[rVV10] Pt2In [P63/mmc, #194], at 15 GPa: D(E) averaged from about 0.2 eV below to about 0.2 eV above E_F = 0.293 states/eV per atom
[LDA] C6Br4S4 [P21/c]: hole effective mass (harmonic mean over directions) = 1.372 m₀
[SOGGA] RbI [R3m, #160]: hole effective mass (harmonic mean over directions) = 1.297 m₀
[PBEsol+DMFT] Ni3Sb4 [C2/m, #12], at 7.5 GPa: largest long-lived d-shell local moment in the paramagnetic state = 0.045 μB, largest equal-time local magnetic moment of any d shell = 0.947 μB, mass enhancement m*/m = 1.142
[GLLB-SC] CuGaSi2O6 [R3, #146], at 20 GPa: electron effective mass = 0.42 m₀
[PBEsol] CaLaGaPb [Amm2, #38]: formation energy = -0.56 eV per atom
[r²SCAN] Hg2Zn5S5Se2 [R3m, #160], +1.6% biaxial strain in the (0001) plane, other dimensions held: electron effective mass = 0.12 m₀
[rSCAN] CaZrP2O8 [C2/m, #12] (remark: doubtful): hole effective mass (harmonic mean over directions) = 3.692 m₀
[HSE06] Sr2UCdO6 [Fm-3m]: calculated minimum direct energy gap = 3.712 eV
[r²SCAN] ScInGa2O6 [Imm2, #44]: formation energy = -2.45 eV per atom
[r²SCAN+rVV10] Ni2Cu7 [P-31m]: volume per atom = 11.0 Å^3/atom
[WC] Na3TaSe4 [I-42m, #121] (remark: doubtful: it includes the strain energy of another functional's geometry): formation energy = -0.90 eV per atom
[rev-vdW-DF2] Sc2GeAt2 [R-3m, #166], -2% biaxial strain in the (0001) plane: volume per atom = 28.6 Å^3/atom
[MACE-MPA-0 (machine-learned potential)] CrGa [P21]: volume per atom = 14.1 Å^3/atom; vs lab value: CrGa (R-3m): volume = 13.78 Å³/atom (diffraction)
[PBEsol] Al3B3N3SbP2 [P31m, #157], +1.5% biaxial strain in the (0001) plane, other dimensions held: absorption edge at α = 10 μm⁻¹ = 2.412 eV, reflectance (589 nm) = 30.36 %, refractive index at a wavelength of 589 nm = 3.450, extinction coefficient at 589 nm = 0.110, refractive index at a wavelength of 193 nm = 2.741, extinction coefficient at 193 nm = 2.132
[HSE06] Eu2Au4AgSn3 [P-4m2, #115]: volume per atom = 24.5 Å^3/atom
[r²SCAN] LiBi4Sb3O14 [C2/c, #15]: static dielectric constant = 30.2
[HSE03] WPdSi [Pnma, #62], on the lattice of TiPdSi: D(E) averaged from about 0.4 eV below to about 0.4 eV above E_F = 0.417 states/eV per atom
[HSE06] In2O3 [Pnma]: volume per atom = 12.1 Å^3/atom; vs lab value: In2O3 (R-3c): volume = 12.61 Å³/atom (diffraction)
[r²SCAN] CuMgAlSe3 [Cm]: calculated minimum direct energy gap = 1.217 eV
[N12] MgAg2SiTe4 [I-42m, #121], -0.5% uniaxial strain along [110]: hole effective mass (harmonic mean over directions) = 0.254 m₀, E(ε) − E(0) = 0.118 meV atom⁻¹, uniaxial stress (tension positive) = -0.212 GPa
[PBEsol] TiTaCoSi2 [I-4m2, #119]: crystallographic density D_x = 7.673 g/cm^3, avg. NN distance r_NN = 2.447 Å, a = 3.680 Å, lattice constant c = 10.99 Å, ⟨d_NN⟩ (Ti site, 8-fold coordination) = 2.835 Å
[PBEsol] Rh2NiCuAl6 [Amm2, #38]: formation energy = -0.60 eV per atom
[EAM (force field)] Co5PtCu [I4mm, #107]: bulk modulus K = 171 GPa
[PET-OMat-S (machine-learned potential)] VMo2 [P21/m, #11] (remark: without LO-TO splitting): top zone-centre optical mode = 266 cm⁻¹
[r²SCAN] Sn8S4SeTe3 [C2/m], +2% uniaxial strain along [001]: maximum distance from S to its first-shell neighbors = 3.260 Å, mean strain normal to the load axis = -0.568 %
[EAM (force field)] Ti4Mo3 [C2/m]: arithmetic mean of the Voigt and Reuss shear moduli = 69.28 GPa, Hill-averaged Young's modulus = 179.3 GPa, Poisson's ratio (Voigt–Reuss–Hill average) = 0.294, polycrystalline P-wave velocity = 5.920 km s⁻¹, transverse acoustic velocity v_T in polycrystalline form = 3.195 km s⁻¹, Debye temperature from elastic constants = 414.9 K
[r²SCAN+rVV10] CSe2 [Cmce], at 4.5 GPa: calculated energy gap = 1.14 eV
[mTASK] CaSn2Te3 [P-3m1]: median of the optical transition energies = 3.326 eV
[HSE06] RbMoTeO6 [P-31m, #162]: calculated energy gap = 0.00 eV
[r²SCAN] NpAsS [P4/nmm, #129]: volume per atom = 21.5 Å^3/atom
[WC] BaTiV2O8 [P-3m1] (remark: doubtful): hole effective mass (harmonic mean over directions) = 2.109 m₀